Calculated properties

Task: estimate the PBE result for the lead cadmium tin telluride PbCdSnTe3 (Cm).
Answer: formation energy -0.39 eV/atom

Q: What does PET-OMat-S (machine-learned potential) give for TiMn5Sn2 (Amm2)?
A: The G_Hill is 48.81 GPa and the VRH Young's modulus is 117.2 GPa.

Task: estimate the PBE result for Ir11Ni intermetallic (P-6m2).
Answer: volume per atom 14.3 Å3/atom

In the lab, unstrained CoSi2 (Fm-3m) shows a volume of 12.87 Å³/atom (diffraction).
Q: What does GFN1-xTB (tight binding) give for CaF2-type cobalt disilicide (biaxially strained by -1% in the (001) plane)?
A: The volume per atom is 13.6 Å3/atom.

Q: What does LDA give for WNbSe3Te (P3m1) (biaxially strained by +3% in the (0001) plane)?
A: The N(E) within ~0.2 eV of EF is 0.520 states/eV per atom.

Q: What does PBEsol give for Si2GeO6 (C2) (biaxially strained by +1.5% in the (001) plane)?
A: The cell parameter a is 8.788 Å, the b is 4.998 Å, the unit cell dimension c is 5.490 Å, the crystal density is 3.096 g cm⁻³, the average nearest-neighbor distance is 1.650 Å and the ε⊥ (normal to the (001) plane) is -0.572 %.

Q: What does PBEsol give for Ga5AlAs6 (Cm) (+1.6% uniaxial strain along [001], other dimensions held)?
A: The directionally averaged hole effective mass (harmonic mean) is 0.072 m_0, the elastic strain energy is 2.307 meV per atom and the applied uniaxial stress (σ > 0 for tension) is 2.050 GPa.

In experiments on Cs2SnCl6 (Fm-3m), the band gap is 3.9 eV (vacancy-ordered double perovskite).
Task: estimate the HSE03 result for vacancy-ordered double perovskite cesium hexachlorostannate (Fm-3m).
Answer: theoretical band gap Eg 3.71 eV

Q: What does PBE give for Fe3Co5 intermetallic (Pmm2) ([001] axis strained by +1.5%, remaining dimensions unchanged)?
A: The average nearest-neighbor distance is 2.440 Å, the shortest bond length from Fe to its first coordination sphere is 2.424 Å and the longest Fe–neighbour distance in the first coordination sphere is 2.493 Å.

Experiment gives unstrained TiO2 (anatase, I41/amd) a highest zone-centre phonon of 639 cm⁻¹ (powder, Raman).
Task: estimate the LDA result for anatase (titanium dioxide) (biaxially strained by -3% in the (110) plane) (remark: without LO-TO splitting).
Answer: highest phonon wavenumber at q = 0 (without LO–TO splitting) 658 cm-1

Task: estimate the PBE result for GeSi7C8 (R3m) (biaxially strained by +0.8% in the (0001) plane).
Answer: directionally averaged hole effective mass (harmonic mean) 0.625 m_0, elastic strain energy 2.358 meV per atom and average in-plane stress (σxx + σyy)/2 (tensile > 0) 4.341 GPa

Q: What does PBE give for the zirconium titanium nitride ZrTi3N4 (Cmmm)?
A: The volume per atom is 10.3 Å3/atom.

Task: estimate the LDA result for Ruddlesden-Popper Sr2ZrO4 (-2.4% uniaxial strain parallel to [001]).
Answer: elastic strain energy 6.483 meV per atom and applied uniaxial stress (σ > 0 for tension) -5.739 GPa

Measurements on RuS2 (Pa-3) find a formation enthalpy of -0.694 eV/atom.
Q: What does LDA give for pyrite-type RuS2 (Pa-3)?
A: The formation energy is -0.86 eV/atom.

Q: What does PBE+D3(BJ) give for ScSbSe2Te (P2/m)?
A: The mean distance between the scandium site and the 6 closest atoms is 2.831 Å.

Q: What does PBE give for the lead tin sulfide Pb2SnS4 (Ama2)?
A: The volume per atom is 27.7 Å3/atom.

Q: What does PET-OMat-S (machine-learned potential) give for In4Al2As3Sb3 (P3m1)?
A: The volume per atom is 30.9 Å3/atom.

Task: estimate the LDA result for YTaBr7Cl (P1) (remark: doubtful: the cell may not be fully relaxed).
Answer: CBM effective mass 1.46 m_0

Task: estimate the BLYP result for Ga6SbBi5 (Cm) (remark: doubtful).
Answer: N(E) within ~0.4 eV of EF 0.166 states/eV per atom

Task: estimate the PBE result for the gallium aluminum phosphide Ga3AlP4 (Cm) (biaxially strained by -1.5% in the (001) plane).
Answer: longest P–neighbour distance in the first coordination sphere 2.383 Å and ε⊥ (normal to the (001) plane) 1.043 %

Q: What does r²SCAN give for NbMn3P4O16 (Pm)?
A: The largest local spin magnetic moment μ_spin is 4.540 μ_B.

Task: estimate the PBE result for BaMg2P2 (P-3m1) (+2.4% biaxial strain in the (10-10) plane).
Answer: wavenumber of the lowest-lying optical phonon at the Brillouin zone centre (negative if imaginary) 86.54 cm-1

In the lab, unstrained NiAl (Pm-3m) shows a volume of 11.96 Å³/atom (diffraction).
Q: What does PBE give for CsCl-type nickel monoaluminide (-1.6% uniaxial strain parallel to [001])?
A: The volume per atom is 12.1 Å3/atom.

Task: estimate the PBE result for the titanium tantalum aluminum carbide TiTa8AlC6 (P-6m2) (remark: without LO-TO splitting).
Answer: highest phonon wavenumber at q = 0 (without LO–TO splitting) 679 cm-1

Task: estimate the GFN1-xTB (tight binding) result for the niobium tungsten molybdenum sulfide Nb2WMoS8 (P-6m2) ([11-20] axis strained by +1%, remaining dimensions unchanged) (remark: doubtful: it relaxed to a cell whose proportions differ from the given one's by over 8%).
Answer: N(E) within ~0.4 eV of EF 0.485 states/eV per atom, elastic strain energy 0.821 meV per atom and applied uniaxial stress (σ > 0 for tension) 1.367 GPa

Q: What does PBEsol give for the tantalum niobium phosphide Ta2NbP3 (P-6)?
A: The volume per atom is 17.5 Å3/atom.

Q: What does PBEsol give for WMo6C7 (P-6m2) (at 6 GPa)?
A: The N(E) within ~0.4 eV of EF is 0.212 states/eV per atom.

Task: estimate the PBE result for ZnGeSb2 (R3m).
Answer: volume per atom 29.7 Å3/atom

Q: What does revPBE give for Fe2CoNi (Fm-3m) (at 3 GPa)?
A: The net magnetic moment μ is 1.97 μ_B/atom.

In experiments on Ga0.5In0.5As (alloy, F-43m), the band gap is 0.72 eV (polycrystal, 300 K, direct, n = 5e16 to 2.5e18 cm-3, photoconductivity).
Task: estimate the HSE06 result for CuAu-I ordered InGaAs2 (P-4m2) (biaxially strained by +1.5% in the (001) plane).
Answer: theoretical smallest direct gap 0.304 eV

Q: What does vdW-DF-C09 give for In2SeS (P-6m2) (biaxially strained by -2% in the (0001) plane)?
A: The CBM effective mass is 0.11 m_0.

Q: What does PBEsol give for GeSi2 (Imma) (at p = 3 GPa)?
A: The cell parameter a is 3.851 Å, the b is 11.55 Å, the unit cell dimension c is 5.447 Å, the crystal density is 3.530 g cm⁻³ and the average nearest-neighbor distance is 2.343 Å.